Comparing methods with experiment: volume

Ca3Ga3TaSi2O14 (P321)
- calculated, HSE: 12.4 Å³/atom
- calculated, r²SCAN: 12.31 Å³/atom
- calculated, GGA-PBEsol: 12.24 Å³/atom
- calculated, LDA: 11.8 Å³/atom
- calculated, GGA-PBE: 12.75 Å³/atom
- measured: 12.35 Å³/atom (diffraction)
- measured: 12.34 Å³/atom (293 K, diffraction)

Ce4B2N5 (C2/m)
- calculated, GGA-PBE: 13.51 Å³/atom
- calculated, r²SCAN: 13.7 Å³/atom
- measured: 14.01 Å³/atom (diffraction)

Co3(SeO3)3·H2O (P-1)
- calculated, r2SCAN+U: 12.8 Å³/atom
- measured: 12.70 Å³/atom (diffraction)

Bi2O2Se (I4/mmm)
- calculated, r²SCAN: 18.62 Å³/atom
- calculated, HSE: 18.39 Å³/atom
- calculated, GGA-PBEsol: 18.23 Å³/atom
- calculated, GGA-PBE: 19.13 Å³/atom
- calculated, LDA: 18.13 Å³/atom
- measured: 18.49 Å³/atom (diffraction)

Na2Ti2Sb2O (I4/mmm)
- calculated, GGA-PBE: 20.72 Å³/atom
- calculated, PBE0: 20.75 Å³/atom
- calculated, HSE: 20.68 Å³/atom
- calculated, r²SCAN: 20.48 Å³/atom
- calculated, GGA-PBEsol: 19.94 Å³/atom
- measured: 20.40 Å³/atom (diffraction)

UMoO5 (Pcca)
- calculated, r2SCAN+U: 13.96 Å³/atom
- measured: 13.80 Å³/atom (293 K, diffraction)

CuS (Cmcm)
- calculated, LDA: 15.76 Å³/atom
- calculated, MACE-MPA-0 (machine-learned potential): 17.06 Å³/atom
- measured: 16.71 Å³/atom (8 K, diffraction)

C11H12O5N2 (P1)
- calculated, r2SCAN+rVV10: 9.1 Å³/atom
- measured: 9.59 Å³/atom (150 K, diffraction)

Zr2Se (Pnnm)
- calculated, r²SCAN: 20.27 Å³/atom
- calculated, r2SCAN+rVV10: 20.08 Å³/atom
- measured: 19.91 Å³/atom (diffraction)
- measured: 19.98 Å³/atom (diffraction)

perovskite-type EuRh3B
- calculated, r²SCAN: 15 Å³/atom
- calculated, GGA-PBE: 15.23 Å³/atom
- calculated, r2SCAN+rVV10: 14.83 Å³/atom
- measured: 14.69 Å³/atom (diffraction)

PrNi2Ge2 (I4/mmm)
- calculated, GGA-PBE: 17.25 Å³/atom
- calculated, r²SCAN: 16.89 Å³/atom
- measured: 16.77 Å³/atom (diffraction)

BaGdAuSe3 (Cmcm)
- calculated, r2SCAN+rVV10: 26.68 Å³/atom
- calculated, PBE+U: 27.65 Å³/atom
- calculated, GGA-PBE: 27.6 Å³/atom
- calculated, r²SCAN: 27.26 Å³/atom
- measured: 26.25 Å³/atom (diffraction)